BaS₃ [P4̄2₁m, tetragonal]; the Bethe-Salpeter equation (on r2SCAN's bands); S1 exciton binding energy (BSE): 0.315 eV; E(S1) − E(T1): 385.8 meV; splitting between the lowest singlet and the first non-dark singlet: 0.000 meV
WTiO₄ [I4₁/amd, tetragonal]; r2SCAN+U; bulk modulus K: 288 GPa
Al5P3Se3 [Cm], (010) surface; DFT (r2SCAN); surface energy per unit area: 0.79 J m⁻²
LiKSi₂O₅ [P2₁, monoclinic]; DFT (r2SCAN); volume: 13.1 Å³ per atom; vs experiment: volume = 12.99 Å³/atom (150 K, diffraction)
CuTa₂ [I4/mmm, tetragonal]; DFT (r2SCAN); width of the hyperbolic energy window: 0.00 eV; chroma C*: 3; CIELAB L*: 78.3; CIE a*: -1; CIELAB yellow-blue coordinate b*: 3; minimum plasma energy over polarizations: 5.11 eV
Mg2NiTa2O8 [C2/c]; Boltzmann equation in r2SCAN+U; relative contribution of phonon coherences to the lattice thermal conductivity at 300 K (BTE, r2SCAN+U): 9.00 %; r2SCAN+U BTE mode-averaged phonon linewidth normalized by frequency at 300 K: 1.60 %
La₂Ge₂Se [R3̄m, rhombohedral]; r2SCAN+D4; net magnetic moment μ: 0.00 Bohr magnetons per atom
Sc₂OI₃(201) surface [C2/m, monoclinic]; r2SCAN+rVV10; surface energy per unit area: 0.14 J m⁻²
Pb₃CuCa₅ [P6₃/mcm, hexagonal]; DFT (r2SCAN); width of the hyperbolic energy window: 0.00 eV; chroma C*: 6; CIELAB L*: 80; CIE a*: 5; CIELAB yellow-blue coordinate b*: 2; minimum plasma energy over polarizations: 1.55 eV
Hf₈C₅ [R3̄m, rhombohedral]; r2SCAN, quasi-harmonic to first order; direction-averaged linear expansion coefficient αL(300 K) computed with the r2SCAN functional: 5.0 ppm/°C; r²SCAN mean coefficient of linear thermal expansion (CLTE) between 300 and 1000 K: 5.84 ppm/°C; mode-averaged Grüneisen parameter at 300 K calculated with the r²SCAN functional: 1.18; (∂P/∂T)_V at 300 K (r2SCAN): 2.62 MPa/K
β-Mg₃As₂; ensemble Monte Carlo (on r2SCAN's valleys corrected by HSE06) (remark: with couplings borrowed from higher states); maximum of the electron velocity–field curve at 600 K: 0.693 10⁷ cm/s; field strength at which the electron drift velocity rises to 90% of its maximum (T = 600 K): 130 kV/cm; electron mobility parallel to the electric field at 600 K (Monte Carlo): 59 cm²/(V s); average electron energy at 100 kV/cm and 600 K: 0.148 eV; mean electron velocity over the first 50 nm of travel (E = 100 kV/cm, T = 600 K): 0.51 10⁷ cm/s; electron vd at 100 kV/cm, 600 K: 0.52 10⁷ cm/s
TaZrB₄ [P6/mmm, hexagonal]; Meep, on r2SCAN; polarization extinction ratio (PER) of the wire grid at 365 nm: 27.4 dB; wire-grid transmittance T at λ = 365 nm: 65 %
ZrPbO₃(100) surface [Amm2, orthorhombic]; DFT (r2SCAN); surface energy per unit area: 0.93 J m⁻²
SmRuH4 [Cmcm]; HSE06+D3; volume: 9.0 Å³ per atom
SnIn₂ZnP₄ [I4̄2m, tetragonal]; AMSET without the carriers' screening of phonons (r2SCAN's bands fitted to HSE06's, with spin-orbit coupling); polar optical phonon (POP) fraction of intrinsic electron scattering at 600 K: 94 %; AMSET peak σS² along the most favourable axis divided by σS² along the least favourable axis at equal n-type doping and 600 K: 1.2; maximum n-type power factor along the best axis at 600 K (AMSET): 9.8 μW/(cm K²); AMSET n-type conductivity at 600 K for n = 10¹⁹ cm⁻³: 515 S/cm; μn from AMSET at 600 K and 10¹⁹ electrons/cm³: 322 cm²/(V s)
TiMg₄N₄ [Cmcm, orthorhombic], temperature: 900, bands: hse06, carriers: holes, doping: 19; phonons at Γ and the response to a field (r2SCAN); static dielectric constant εs (AMSET input): 11.8; effective energy of the polar optical phonons: 81 meV